First-principles data

We ran LDA (VWN) on orthorhombic dicalcium silicide (uniaxial strain ∥ [010]: -3%) and found that its m_e* is 0.15 m₀.
We ran DFT-PBEsol on wurtzite InN [P63mc] (remark: doubtful) and found that its C44 is 46.72 GPa, its Poisson's ratio from the Hill-averaged bulk and shear moduli is 0.327, its estimated Vickers hardness (empirical correlation) is 7.973 GPa, its longitudinal sound velocity v_l (polycrystalline) is 5.455 km/s, its speed of sound (shear waves, polycrystal) is 2.766 km/s and its elastic-constant Debye temperature T_D is 370.2 K. When InN (P63mc) is measured, the Vickers hardness is 11.2 GPa and the Debye temperature is 660 K (calorimetric, fit over narrow temperature range, heat capacity Debye fit). When InN (P63mc) is measured, the C44 is 55 GPa (film, grazing-incidence inelastic x-ray scattering).
We ran revPBE+D3(BJ) on 2H-zinc monosulfide and found that its volume is 19.2 Å³/atom. Experimentally, ZnS (P63mc) has a volume of 19.81 Å³/atom (diffraction).
We ran DFT-PBE on AsO7SbSi [P6_3] ((11-20) in-plane biaxial strain of +0.8%) and found that its hole effective mass m_h* harmonically averaged over directions is 3.101 m₀, its strain energy is 0.617 meV atom⁻¹ and its mean in-plane normal stress in the tension-positive convention is 1.142 GPa.
When BaNb2O6Sr [Fm-3m] is calculated with CHGNet 0.3.0 (machine-learned potential), the volume is 14.0 Å³/atom.
We ran DFT-PBE on Ge2Si [C2/m] (under 2 GPa pressure) and found that its lowest ω_opt(Γ) (< 0 if imaginary) is 83.20 cm^-1.
We ran DFT-PBEsol on Cr3PSi [P-42_1m] and found that its volume is 13.1 Å³/atom.
When CoFe4 [Fmmm] (+6.75% [100]/[010] shear strain) is calculated with DFT-PBEsol, the spin polarisation near the Fermi level is 0.78 %, the highest spin magnetic moment among all atomic sites is 2.375 Bohr magnetons, the strain energy is 18.36 meV atom⁻¹ and the shearing stress is 8.402 GPa.
We ran rigid-ion Morse (force field) on GeO6Si2 [C2] (uniaxial strain ∥ [001]: +1.5%) and found that its volume is 13.9 Å³/atom.
We ran GFN1-xTB (tight binding) on GeSi2 [P-3m1] (+1.2% biaxial strain in the (0001) plane) and found that its strain energy is 3.287 meV atom⁻¹ and its mean in-plane normal stress in the tension-positive convention is 1.891 GPa.
We ran PET-OMat-S (machine-learned potential) on GeS3Sc2Te [Imm2] ((001) in-plane biaxial strain of +2.4%) and found that its volume is 24.0 Å³/atom.
We ran DFT-PBEsol on Ga6InP2Sb5 [R3m] and found that its enthalpy of formation is -0.11 eV/atom.
When Cd2MgSe4Zn [I-4] ((001) in-plane biaxial strain of -2.4%) is calculated with PET-OMat-S (machine-learned potential), the volume is 26.9 Å³/atom.
When silicon(IV) oxide [C2/m] is calculated with TPSS (remark: doubtful: it includes the strain energy of another functional's geometry), the total energy with respect to the anatase phase is 39.11 meV atom⁻¹.
We ran DFT-PBEsol on InGaZnO4 [R3m] (-1% uniaxial strain along [11-20]) and found that its strain energy is 0.590 meV atom⁻¹ and its axial stress under uniaxial loading (tensile positive) is -1.609 GPa.
We ran DFT (r2SCAN) on a freestanding sheet of aurous bromide and found that its electron affinity (EA) is 3.15 eV.
When gallium(III) antimonide ((110) in-plane biaxial strain of +1.6%) is calculated with PBE+D4 (remark: doubtful: the pseudopotential, basis or grid may have caused an error; without LO-TO splitting), the highest phonon wavenumber at q = 0 (without LO–TO splitting) is 222 cm^-1. Experiment gives unstrained GaSb (zinc blende, F-43m) a highest zone-centre phonon of 225.6 cm⁻¹ (Raman scattering).
When Co3CuGa [P2_13] is calculated with DFT-PBE, the highest spin magnetic moment among all atomic sites is 1.390 Bohr magnetons.
We ran LAK on CNb2Si [R-3m] and found that its calculated bandgap energy is 0.00 eV.
We ran DFT-PBEsol on Si6TiWZr [P2] and found that its N(E) within ~0.2 eV of E_F is 0.253 states/eV per atom.
We ran DFT-PBEsol on Pb2ZrSnO6 [Amm2] (-2% biaxial strain in the (001) plane) and found that its d_max from Sn to its first coordination shell is 2.185 angstrom and its lattice strain perpendicular to the (001) planes is 2.401 %.
We ran DFT-PBEsol on Al2AsN [P3m1] and found that its N(E) within ~0.2 eV of E_F is 0.111 states/eV per atom.
We ran hybrid DFT (HSE06) on BiInGa2O6 [P-3m1] and found that its calculated bandgap energy is 2.07 eV.
We ran DFT (LDA) on YAgSTe [Pmm2] (+2% biaxial strain in the (001) plane, other dimensions held) and found that its strain energy is 8.171 meV atom⁻¹ and its mean in-plane normal stress in the tension-positive convention is 2.640 GPa.
We ran DFT-PBE on a freestanding sheet of Br4CdCo (biaxial strain ε_∥ = -1%) (remark: doubtful) and found that its strain energy is 1.200 meV atom⁻¹.
When aluminum orthotantalate [P-4m2] (under 12 GPa pressure) is calculated with PET-OMat-S+D3(BJ) (machine-learned potential), the volume is 9.4 Å³/atom. As measured, AlTaO4 (C2/m) at ambient pressure has a volume of 11.73 Å³/atom (diffraction).
We ran LAK on FeTaO4 [P21/c] (remark: not the ground state; doubtful: it includes the strain energy of another functional's geometry) and found that its enthalpy of formation is -2.63 eV/atom.
We ran DFT (LDA) on N2OZr2 [I4/mmm] and found that its lowest ω_opt(Γ) (< 0 if imaginary) is 160.9 cm^-1.
When KZn2BO3Cl2 [R32] (-0.8% biaxial strain in the (0001) plane) is calculated with PET-OMat-S (machine-learned potential), the strain energy is 0.778 meV atom⁻¹ and the mean in-plane normal stress in the tension-positive convention is -0.736 GPa.
We ran revPBE on O4TiW [Cmmm] ((001) in-plane biaxial strain of -0.75%) and found that its N(E) within ~0.2 eV of E_F is 0.656 states/eV per atom, its strain energy is 1.521 meV atom⁻¹ and its mean in-plane normal stress in the tension-positive convention is -2.796 GPa.
We ran DFT-PBEsol on AlCuSe4Si [I-4] and found that its calculated bandgap energy is 1.60 eV.
When MnO6Sr2Ti [P4/mmm] is calculated with PET-OMat-S (machine-learned potential) (remark: not the ground state; without LO-TO splitting), the highest phonon wavenumber at q = 0 (without LO–TO splitting) is 657 cm^-1.